Simulation summary

Q: What does LDA give for a neutral Si vacancy (site 1 of 3) in GeSi7 (space group R3) (32-atom cell, Ge-rich) (remark: doubtful: it includes the strain energy of another functional's geometry)?
A: The E_f is 2.06 eV.

Task: estimate the PBE result for a neutral manganese-on-chromium antisite in CrMnO4 (space group No. 65) (24-atom cell).
Answer: mean outward relaxation of the nearest neighbours around the defect -0.003 angstrom and maximum host-atom displacement 0.010 angstrom

Q: What does PBE0@PBE give for the CdZnSSe (11-20) surface (space group No. 156) (4.1 Å film)?
A: The calculated VBM–CBM gap is 4.17 eV.
As measured, Cd0.5Zn0.5S0.5Se0.5 (wurtzite, P63mc) has a band gap of 2.45 eV (film, 300 K, optical transmission).

Task: estimate the MACE-MPA-0 (machine-learned potential) result for the hexagonal Y2O3 (0001) surface (space group No. 164) (5.9 Å film).
Answer: surface energy σ 0.74 J/m^2
Experiment gives Y2O3 (cubic, Ia-3) a mean surface energy of 1.66 J/m² (surface enthalpy).

Q: What does PBEsol give for a neutral Mg-on-Ta antisite in MgTaNbO6 (space group P-421m) (36-atom cell) (remark: doubtful: the moment doesn't fit the electron count, so bands are partly filled on this k-mesh)?
A: The net spin magnetic moment per cell is 1.865 μB and the highest spin moment of any atom is 0.350 μB.

Q: What does PBE+D3(BJ) give for the Al3AsSb2 (010) surface (space group No. 44) (12.7 Å film) (remark: doubtful: it includes the strain energy of another functional's geometry)?
A: The surface energy σ is 0.76 J/m^2.

Task: estimate the HSE06 result for the GaAl3Sb4 (11-20) surface (space group No. 160) (6.5 Å film) (remark: doubtful: the step to a band edge, which was taken from another method's bands, may not hold here).
Answer: ionization potential 5.21 eV

Q: What does PBE give for HfNb5N6 (space group C2/m)?
A: The mean bond length at the Nb site for 6-fold coordination is 2.237 angstrom.

Task: estimate the PBE result for the (11-20) surface of KCaCO3F (space group P-6m2) (7.7 Å film).
Answer: ionization potential 5.67 eV

Task: estimate the LDA result for Mo2TeS3 (space group Cm) (remark: doubtful).
Answer: electron effective mass 0.56 mₑ

Task: estimate the HSEsol result for the (100) surface plane of stishovite (SiO2) (10.5 Å film).
Answer: conduction band minimum below the vacuum level 3.43 eV
Experiment gives SiO2 (phase not stated) an electron affinity of 0.9 eV.

Task: estimate the PBEsol result for the CuBi (10-10) surface (space group No. 194) (3.8 Å film).
Answer: mean distance to the closest neighbouring atom 2.626 angstrom, z_max − z_min of the slab's atomic positions 1.990 angstrom and shortest interatomic contact 2.545 angstrom

Q: What does PBEsol give for In2AlSbAs2 (space group No. 156)?
A: The atomic volume is 28.4 Å³/atom.

Q: What does PBE give for the (001) surface of PtBiTe (space group P213) (6.8 Å film)?
A: The conduction band minimum below the vacuum level is 4.32 eV.

Task: estimate the PBEsol result for Hf2SnSiO8 (space group No. 119).
Answer: ⟨ε_∞⟩ 4.343, directionally averaged long-wavelength refractive index 2.084 and optical anisotropy Δn (n_e − n_o) 0.131

Q: What does r2SCAN+rVV10 give for an ultrathin sheet of GeBi2Se4 (space group No. 160) (1 layer)?
A: The calculated direct gap E_g,dir is 0.628 eV.

Task: estimate the PBE+D3(BJ) result for a neutral germanium-on-cadmium antisite in CdGa2GeN4 (space group No. 82) (32-atom cell) (remark: doubtful).
Answer: net spin magnetic moment per cell 0.222 μB and highest spin moment of any atom 0.088 μB

Task: estimate the r2SCAN+D3(BJ)-ATM result for a substitutional ruthenium impurity at the niobium site in K2TaNbO6 (space group No. 123) (1 in 4).
Answer: net spin magnetic moment per cell 3 μB and highest spin moment of any atom 1.490 μB

Task: estimate the LAK result for the NaBiSSe (11-20) surface (space group No. 160) (8.3 Å film).
Answer: conduction band minimum below the vacuum level 2.99 eV

Task: estimate the r²SCAN result for a substitutional tellurium impurity at the selenium site in Mg2SSe (space group No. 115) (1 in 8).
Answer: calculated largest gap near E_F 3.066 eV and calculated HOMO-LUMO gap 3.066 eV

Task: estimate the r2SCAN+SOC result for a substitutional silicon impurity at the arsenic site in Th4AsP3 (space group No. 229) (1 in 4).
Answer: mean density of states in a window of roughly ±0.4 eV centred on E_F 0.668 states/eV per atom

Task: estimate the PBEsol result for a film, in (0001) orientation, of Ni (about 10 Å thick, with Cu for the outermost Ni).
Answer: electron work function 5.07 eV

Q: What does PBE give for a neutral vacancy on the antimony sublattice in LaPtSb (space group No. 216) (24-atom cell, from the pure elements) (remark: doubtful: it includes the strain energy of another functional's geometry)?
A: The E_f is 2.69 eV.

Task: estimate the PBEsol result for a neutral Ag vacancy in CaAg (space group Cmcm) (24-atom cell).
Answer: mean outward relaxation of the nearest neighbours around the defect 0.003 angstrom and maximum host-atom displacement 0.052 angstrom

Task: estimate the SevenNet-0+D3(BJ) (machine-learned potential) result for pyrochlore In2Si2O7.
Answer: atomic volume 9.7 Å³/atom
As measured, In2Si2O7 (C2/m) has a volume of 11.89 Å³/atom (300 K, diffraction).

Q: What does PBE give for the (100) surface of Pt2GeSi (space group Pmn21) (3.7 Å film)?
A: The surface energy σ is 0.86 J/m^2.

Q: What does PBE give for a neutral lithium interstitial in Mg2ZnO3 (space group No. 71) (30-atom cell)?
A: The maximum host-atom displacement is 0.449 angstrom.

Q: What does MACE-MPA-0 (machine-learned potential) give for a neutral vacancy on the nickel sublattice in CeNiAs (space group No. 194) (24-atom cell, from the pure elements)?
A: The E_f is 0.75 eV.

Task: estimate the r²SCAN result for a substitutional scandium impurity at the titanium site in Ti2CGe MAX phase (1 in 16).
Answer: mean density of states in a window of roughly ±0.4 eV centred on E_F 0.399 states/eV per atom

Q: What does PBE give for LaAu (space group No. 63)?
A: The mean density of states in a window of roughly ±0.2 eV centred on E_F is 0.712 states/eV per atom and the ⟨v_F⟩ is 4.403 10⁵ m/s.

Q: What does PBE give for the 3C-SiC (110) surface (12.3 Å film, hydrogen-capped)?
A: The calculated direct gap E_g,dir is 1.816 eV.
Measurements on bulk SiC (3C, F-43m) find a smallest direct gap of 6.0 eV (298 K).

Q: What does PBEsol give for Rb2Tl2BrCl5 (space group I4mm)?
A: The electron effective mass is 0.28 mₑ.